mBJ predicts that AuCs (Pm-3m) (+2.4% biaxial strain in (110), no Poisson relaxation) has a computed minimum direct band gap of 1.396 eV.

DFT-PBEsol predicts that MgZnSe2 (P3m1) (+2% biaxial strain in the (0001) plane, other dimensions held) has a computed minimum direct band gap of 1.409 eV.

DFT-PBEsol gives AlBN2 (R3m) a computed minimum direct band gap of 3.824 eV.

PBE+D3(BJ) gives CdCl2-type CdBr2 a computed minimum direct band gap of 2.912 eV. In the lab, CdBr2 (R-3m) shows a band gap of 4.5 eV.

hybrid DFT (HSE06) predicts that BN (F-43m) (-1% uniaxial strain along [110]) has a computed minimum direct band gap of 10.44 eV. Measurements on BN (hexagonal (h-BN), P63/mmc) find a smallest direct gap of 6.45 eV (film, doped, 300 K, photocurrent excitation spectroscopy).

DFT-PBEsol predicts that ordered Cd0.5Zn0.5S (P-4m2) has a computed minimum direct band gap of 1.375 eV.

MS2 predicts that GaBAs2 (P-4m2) (-1% equibiaxial strain in (001)) has a computed minimum direct band gap of 1.023 eV.

DFT-PBEsol gives PtK2Br4 (P4/mmm) (-1% equibiaxial strain in (001)) a computed minimum direct band gap of 1.431 eV.